DFT results

α-caesium chloride by revPBE -> hole mass (harmonic mean over directions) 1.403 m_e
Ti4C3 (C2/m), under +3% of biaxial strain in the (10-10) plane by GGA-PBEsol -> lattice constant a 5.827 Å, lattice constant b 3.623 Å, lattice constant c 8.509 Å
In2Al2S5O (C2), (100) surface, 18.1 Å film by r²SCAN -> electron affinity 4.60 eV
carborundum (SiC) (R3m), substitutional Ga on the Si site, under -1% of biaxial strain in the (111) plane, 1 in 16 by PBE+D3(BJ) -> calculated widest gap near the Fermi level 1.526 eV, calculated gap between filled and empty levels 0.000 eV [observed: undoped SiC (4H, P63mc): band gap 3.25 eV (298 K)]
Ni2GeSi (Pmc21), (010) surface, 16.8 Å film by DFT-LDA -> surface energy 2.38 J/m²
barium aluminum tantalate (Ba2AlTaO6) (P4/mmm), neutral Ta monovacancy, 40-atom cell, from the pure elements by SevenNet-l3i5+D3(BJ) (machine-learned potential) -> defect formation energy 14.47 eV
WMoTi2Ge4Si4 (C2) by PET-MAD-S 1.6 (machine-learned potential) -> volume 14.4 Å³ per atom
GaIn2As3 (Imm2), (100) surface, 8.4 Å film by PW91 (remark: doubtful: it includes the strain energy of another functional's geometry) -> surface energy 0.46 J/m²
Sn3Si3Ge10 (Imm2) by GFN1-xTB (tight binding) -> volume 25.2 Å³ per atom
W2Mo3 (C2/m), (100) surface, 10.5 Å film by GGA-PBE -> work function 4.10 eV
alpha-cristobalite SiO2 (P41212) by GGA-PBE -> volume 15.3 Å³ per atom [observed: volume 14.36 Å³/atom (301 K, diffraction)]
Na2CO3 (C2/m), Al substituting for C, 1 in 8 by GGA-PBEsol (remark: doubtful: it includes the strain energy of another functional's geometry) -> substitution energy 1.22 eV
Ga2AsSb (P3m1), (11-20) surface, 8.4 Å film by GGA-PBE -> electron affinity 3.84 eV
Sn2CuPt (P-3m1), (10-10) surface, 3.5 Å film by GGA-PBE -> work function 4.35 eV
CsCl-type AlIr by DFT-LDA (remark: doubtful) -> density of states within about 0.2 eV of the Fermi level 0.272 states/eV per atom
FeB-type titanium monosilicide (Pnma), substitutional Sn on the Si site, 1 in 16 by PW91 -> density of states within about 0.4 eV of the Fermi level 0.423 states/eV per atom
4H-metallic silver (P63/mmc), (0001) surface, 16.5 Å film by PW91 (remark: doubtful: it includes the strain energy of another functional's geometry) -> surface energy 0.68 J/m² [observed: Ag (Fm-3m): mean surface energy 1.086 J/m²]
Al2PAs (R3m), (11-20) surface, 7.9 Å film by HSE -> ionization potential 6.02 eV
alpha-Ga2O3 (R-3c), (0001) surface, 9.0 Å film by DFT-LDA -> ionization potential 7.24 eV
K3RbSe2Br6Cl6 (R3m) by PBE+D3(BJ) -> energy of formation -1.21 eV per atom
GaBAl2N4 (Pm) by GGA-PBEsol -> mean electron mass 0.34 electron masses
tungsten(IV) telluride (WTe2), nanosheet by r²SCAN -> electron affinity 3.74 eV
2H-stannic sulfide, nanosheet, 2 layers by HSE06@PBE -> calculated smallest direct gap 2.557 eV [observed: bulk SnS2 (CdI2 type (C6), P-3m1): smallest direct gap 2.88 eV (direct transition, optical absorption)]
Ga5P2As3 (Imm2) by PBE+D3(BJ) -> energy of formation -0.36 eV per atom